Computed values

Q: What does PBE+D3(BJ) give for Nb2Br7Cl in Cm?
A: The atomic volume is 28.3 A^3/atom.

Task: estimate the PBEsol result for HfTaTi2O8 (hafnium tantalum titanium oxide) in C2/m, no. 12.
Answer: atomic volume 11.3 A^3/atom

Q: What does PBEsol give for ordered NiGe0.5Si0.5 in Pmc21, no. 26?
A: The atomic volume is 12.5 A^3/atom.

Q: What does r2SCAN give for AlInGa6Sb6As2 in Imm2, no. 44?
A: The atomic volume is 28.2 A^3/atom.

Task: estimate the AM05 result for Al3GaAs2Sb2 in Pm, no. 6.
Answer: atomic volume 26.4 A^3/atom

Task: estimate the PET-OMat-S (machine-learned potential) result for W2MoSi6 (tungsten molybdenum silicide) in Fmmm, no. 69.
Answer: atomic volume 13.6 A^3/atom

Q: What does SevenNet-0 (machine-learned potential) give for ordered Hf0.5Ti0.5Si in P21/m, no. 11?
A: The atomic volume is 16.2 A^3/atom.

Q: What does r2SCAN give for Si?
A: The atomic volume is 20.2 A^3/atom.
In the lab, it shows a volume of 20.02 Å³/atom (298 K, diffraction).

Q: What does PET-OMat-S (machine-learned potential) give for BaTaS3 (barium tantalum sulfide) in P63/mmc, no. 194?
A: The atomic volume is 24.3 A^3/atom.
In the lab, it shows a volume of 23.31 Å³/atom (diffraction).

Q: What does PBE+D3(BJ) give for TiSnSe4 (titanium tin selenide) in C2/m, no. 12?
A: The atomic volume is 23.2 A^3/atom.

Q: What does GFN1-xTB (tight binding) give for NbW3Se8 (niobium tungsten selenide) in Pmm2, no. 25?
A: The atomic volume is 18.5 A^3/atom.

Q: What does PBEsol give for Pb3Se2Te in Immm?
A: The atomic volume is 30.1 A^3/atom.

Task: estimate the r2SCAN result for t-HfO2.
Answer: atomic volume 11.1 A^3/atom
As measured, HfO2 (P21/c) has a volume of 11.53 Å³/atom (diffraction).

Task: estimate the PBE+D3(BJ) result for BiSbTe3 in R3m, no. 160.
Answer: atomic volume 32.3 A^3/atom

Task: estimate the SevenNet-l3i5 (machine-learned potential) result for Sc4In2AlGa3N10 in Cm, no. 8.
Answer: atomic volume 11.1 A^3/atom

Q: What does PBEsol give for Ca3SnTe4 (calcium tin telluride) in Pm-3m, no. 221 (remark: doubtful)?
A: The atomic volume is 31.5 A^3/atom.

Task: estimate the SevenNet-0 (machine-learned potential) result for Pd in Fm-3m.
Answer: atomic volume 15.5 A^3/atom
As measured, Pd (Fm-3m) has a volume of 14.75 Å³/atom (diffraction).

Q: What does PBE give for HfSnS4 (hafnium tin sulfide) in I-4m2, no. 119?
A: The atomic volume is 26.1 A^3/atom.

Task: estimate the PET-OMAD-S (machine-learned potential) result for cubic Ag2O.
Answer: atomic volume 17.4 A^3/atom
Experimentally, Ag2O (Pn-3m) has a volume of 17.50 Å³/atom (diffraction).

Q: What does rigid-ion Morse (force field) give for ZrSn2GeO8 in Pm, no. 6?
A: The atomic volume is 11.5 A^3/atom.

Q: What does rev-vdW-DF2 give for Sb2OS2 in C2/m, no. 12?
A: The atomic volume is 21.8 A^3/atom.
As measured, Sb2OS2 (P-1) has a volume of 22.01 Å³/atom (diffraction).

Q: What does MACE-MPA-0 (machine-learned potential) give for NbWTi2O8 (niobium tungsten titanium oxide) in Pm, no. 6?
A: The atomic volume is 11.7 A^3/atom.

Task: estimate the PBE result for alpha-LiAlO2.
Answer: atomic volume 8.3 A^3/atom
Measurements on LiAlO2 (P41212) find a volume of 10.43 Å³/atom (345 K, diffraction).

Task: estimate the MACE-MPA-0 (machine-learned potential) result for K2CdSiSe4 in I-4, no. 82.
Answer: atomic volume 30.9 A^3/atom